Computed values

Mo2B (I4/m) | DFT-r2SCAN | compression modulus: 301 GPa [lab value: Mo2B (I4/mcm): bulk modulus 310 GPa (powder, XRD in a diamond anvil cell to 40 GPa)]
SrCN2 (Pnnm) | r2SCAN+rVV10 | compression modulus: 63 GPa
Zr12Mg3N16 (R-3m) | DFT-r2SCAN | compression modulus: 241 GPa
Sn3Ca2SrN6 (P-3m1) | r2SCAN+rVV10 | compression modulus: 156 GPa
CuNi6Fe (Fm-3m) | DFT-r2SCAN | compression modulus: 207 GPa
BiRhMg (F-43m) | r2SCAN+rVV10 | compression modulus: 95 GPa
GaSiO3 (P-31m) | DFT-r2SCAN | compression modulus: 159 GPa
WInN2 (P-6m2) | DFT-PBEsol | compression modulus: 162 GPa
Li2Te (P63/mmc) | r2SCAN+rVV10 | compression modulus: 27 GPa
PtNi2Co3 (Cmmm) | DFT-r2SCAN | compression modulus: 222 GPa
Al4AgK3O8 (P21/c) | r2SCAN+rVV10 | compression modulus: 84 GPa
RhPtSb (Pnma) | r2SCAN+rVV10 | compression modulus: 182 GPa
YLuO3 (P63/mmc) | DFT-r2SCAN | compression modulus: 152 GPa
Rb6BaHfNb6O21 (R3) | DFT-r2SCAN | compression modulus: 109 GPa
Al4SbAs3 (Pmn21) | r2SCAN+rVV10 | compression modulus: 71 GPa
Dy2InGe2 (P4/mbm) | DFT-r2SCAN | compression modulus: 75 GPa